First-principles data

HSE06@PBE gives GeSnC2 [P-4m2] a theoretical E<sub>gap</sub> of 2.06 eV.

DFT-PBEsol predicts that Al1 Co1 [#123] (fixed TaAl cell) has a total magnetic moment per atom of 0.45 μB per atom.

DFT-PBEsol predicts that cubic BAs [F-43m] (+1.5% uniaxial strain along [111]) has a hole effective mass (harmonic mean over directions) of 0.231 m₀, an arithmetic mean of the Voigt and Reuss shear moduli of 126.8 GPa, a VRH Young's modulus of 288.9 GPa, a total energy per atom referenced to zero strain of 3.042 meV atom⁻¹ and a σ (uniaxial, tension positive) of 4.810 GPa. As measured, unstrained BAs (cubic, F-43m) has a shear modulus of 128 GPa and a Young's modulus of 388 GPa (single crystal).

DFT-PBEsol predicts that B1 In1 N2 [#115] (biaxial ε<sub>∥</sub> = -0.5%, (001) plane) has a bulk elastic modulus of 226 GPa.

EAM (force field) predicts that fcc Ag (biaxial ε<sub>∥</sub> = +1.5%, (001) plane) has an average volume per atom of 17.2 Å³ per atom. As measured, unstrained Ag (Fm-3m) has a volume of 17.05 Å³/atom (293 K, diffraction).

PBE+D3 predicts that S3 Se1 Zn4 [#215] has an average volume per atom of 20.2 Å³ per atom.

DFT (LDA) predicts that Ca3 F8 Sr1 [#221] has an average volume per atom of 13.2 Å³ per atom.

MACE-MPA-0 (machine-learned potential) gives W2 Zr1 [#227] (biaxial ε<sub>∥</sub> = +0.5%, (110) plane) a total energy per atom referenced to zero strain of 1.071 meV atom⁻¹ and a ⟨σ<sub>∥</sub>⟩ (tension positive) of 1.820 GPa.

TASK gives monoclinic ZrO<sub>2</sub> (external pressure of 6 GPa) a hole effective mass (harmonic mean over directions) of 1.711 m₀.

DFT-PBEsol predicts that magnesite (MgCO<sub>3</sub>) (biaxial ε<sub>∥</sub> = -0.5%, (0001) plane) has an electron effective mass m* of 1.18 m₀.

DFT-PBE predicts that hexagonal NiTe has a lowest zone-center optical phonon frequency (negative if imaginary) of 113.9 cm⁻¹.

DFT-PBEsol gives antifluorite Na<sub>2</sub>Te (+1.6% uniaxial deformation along [110]) an arithmetic mean of the Voigt and Reuss shear moduli of 11.56 GPa, a VRH Young's modulus of 29.06 GPa, a total energy per atom referenced to zero strain of 0.646 meV atom⁻¹, a σ (uniaxial, tension positive) of 0.482 GPa and a polycrystalline Poisson's ratio ν (Hill average) of 0.257.